[DFT-r2SCAN] Cu3S3TeV (R3m, no. 160): elastic constant C13 = 30.79 GPa, elastic constant C33 = 73.85 GPa, elastic constant C44 = 31.50 GPa, Poisson's ratio (Hill average) = 0.248, longitudinal speed of sound in a polycrystal = 4.142 km/s, transverse speed of sound in a polycrystal = 2.397 km/s
[PBE0] Ag2Li2S4Ti (I-42m, no. 121): calculated band gap = 3.44 eV
[OFR2] AsS2Sc (C2/c, no. 15): density of states within about 0.2 eV of the Fermi level = 0.215 states/eV per atom
[SevenNet-0 (machine-learned potential)] AgAs4BC4 (P-43m, no. 215): lowest optical phonon at the zone centre (negative if imaginary) = -47.62 cm⁻¹
[MACE-MPA-0 (machine-learned potential)] NaO6Ta2Ti (Fm-3m, no. 225) (remark: without LO-TO splitting): highest zone-center phonon frequency = 861 cm⁻¹
[DFT-HSE06] MoV11 (Immm, no. 71), under uniaxial strain of +1.5% in the [010] direction: density of states within about 0.4 eV of the Fermi level = 1.185 states/eV per atom
[DFT-PBEsol] Lu2AsTe (P3m1): density of states within about 0.4 eV of the Fermi level = 0.376 states/eV per atom, highest zone-centre vibration of the computed cell = 210.0 cm⁻¹, energy relative to the P63/mmc order = 51.95 meV/atom
[OFR2] CsF6HgIn (P312, no. 149) (remark: doubtful): hole mass (harmonic mean over directions) = 7.839 m_e
[SevenNet-l3i5 (machine-learned potential)] IrGe (C2/m): volume = 16.2 Å³ per atom [expt.: IrGe (Pnma): volume 15.37 Å³/atom (diffraction)]
[SevenNet-l3i5 (machine-learned potential)] Ca2CuWO6 (C2/m): shear modulus (Hill average) = 38.74 GPa, Young's modulus (Hill average) = 102.6 GPa, Poisson's ratio (Hill average) = 0.324, longitudinal speed of sound in a polycrystal = 5.161 km/s, transverse speed of sound in a polycrystal = 2.634 km/s, elastic Debye temperature = 377.7 K
[DFT-HSE06] Ge2IrLaMg (I-4m2, no. 119), under uniaxial strain of +1.2% in the [001] direction: density of states within about 0.2 eV of the Fermi level = 0.309 states/eV per atom, energy relative to the unstrained cell = 1.381 meV/atom, uniaxial stress, positive in tension = 1.811 GPa
[DFT-HSE06] MnO4Rb3 (I-42m, no. 121), at p = 2 GPa: calculated band gap = 3.71 eV
[DFT-r2SCAN] Sr2Co2CP2 (C2/m): density of states within about 0.2 eV of the Fermi level = 0.659 states/eV per atom
[rVV10] C24H16S2 (P21/c, no. 14), at p = 2 GPa: calculated band gap = 1.55 eV
[RS-DDH] Cu2LuO2ScSe2 (P4mm, no. 99), under uniaxial strain of -4.5% in the [110] direction: onset of strong absorption (10 per μm) = 2.768 eV, reflectance at 589 nm = 26.04 %, refractive index at 589 nm = 3.084, extinction coefficient at 589 nm = 0.004, refractive index at 193 nm = 2.908, extinction coefficient at 193 nm = 1.674
[r²SCAN+rVV10] Co2Ga2S5 (P63/mmc, no. 194): density of states within about 0.4 eV of the Fermi level = 0.243 states/eV per atom, spin polarisation near the Fermi level = 69.31 %, largest spin moment on one atom = 1.100 μB
[HSE06+D3] CO2 (P42/mnm), started as P42/mnm (remark: doubtful: two programs disagree under rVV10): volume = 15.1 Å³ per atom [expt.: CO2 (Pa-3): volume 14.82 Å³/atom (150 K, diffraction)]
[MACE-MPA-0+D3(BJ) (machine-learned potential)] O12Sc6U (R-3, no. 148): bulk modulus = 160 GPa
[PET-OMat-S (machine-learned potential)] BInP2 (P3m1, no. 156): elastic constant C44 = 50.85 GPa, Poisson's ratio (Hill average) = 0.270, Vickers hardness (empirical estimate) = 6.880 GPa, longitudinal speed of sound in a polycrystal = 5.795 km/s, transverse speed of sound in a polycrystal = 3.255 km/s, elastic Debye temperature = 410.7 K
[DFT-PBEsol] ordered Zr0.75Ti0.25Sb (P3m1, no. 156): density of states within about 0.4 eV of the Fermi level = 0.536 states/eV per atom
[DFT-PBEsol] MnCu4S5 (I-4), -1% biaxial strain in the (001) plane: lattice constant a = 8.035 Å, lattice constant c = 5.213 Å, density = 4.632 g/cm³, mean distance to the nearest neighbour = 2.168 Å, shortest distance from S to its first shell of neighbours = 2.122 Å, longest distance from S to its first shell of neighbours = 2.264 Å
[DFT-PBEsol] karrooite (magnesium dititanate) (Cmcm, no. 63), (010) plane strained biaxially by -0.8%: hole mass (harmonic mean over directions) = 1.016 m_e, energy relative to the unstrained cell = 1.468 meV/atom, mean in-plane stress, positive in tension = -2.343 GPa
[MACE-MPA-0+D3(BJ) (machine-learned potential)] ClPTe (P3m1, no. 156): lowest optical phonon at the zone centre (negative if imaginary) = -33.54 cm⁻¹
[BLYP] In2NOSc6 (P4/mmm, no. 123): density of states within about 0.2 eV of the Fermi level = 0.614 states/eV per atom
[PET-OMat-S (machine-learned potential)] Cd2Pb3Te5 (R-3m, no. 166): bulk modulus = 39 GPa
[DFT-r2SCAN] plutonium (Pu) (Fddd, no. 70) (remark: doubtful): lattice constant a = 3.614 Å, lattice constant c = 6.862 Å
[optPBE-vdW] BInNa2S4 (I-4, no. 82): volume = 22.0 Å³ per atom
[DSH] wurtzite CdTe (P63mc), +3.6% shear strain between [11-20] and [1-100]: calculated smallest direct gap = 1.614 eV [expt.: CdTe (P63mc): band gap 1.47 eV (film, UV-Vis absorption)]
[MACE-MPA-0 (machine-learned potential)] Bi2Ca5OSe (P4/mmm, no. 123) (remark: without LO-TO splitting): highest zone-center phonon frequency = 303 cm⁻¹
[PET-MAD-S 1.6 (machine-learned potential)] W5Se8 (C2/m) (remark: without LO-TO splitting): highest zone-center phonon frequency = 288 cm⁻¹
[MS-PBEl] indium antimonide (InSb) (Cmcm, no. 63), (100) plane strained biaxially by +2%: density of states within about 0.4 eV of the Fermi level = 0.404 states/eV per atom, mean in-plane stress, positive in tension = 1.766 GPa
[LAK] molybdenum dioxide (MoO2) (Pa-3, no. 205): density of states within about 0.4 eV of the Fermi level = 0.223 states/eV per atom, spin polarisation near the Fermi level = 99.93 %, largest spin moment on one atom = 1.953 μB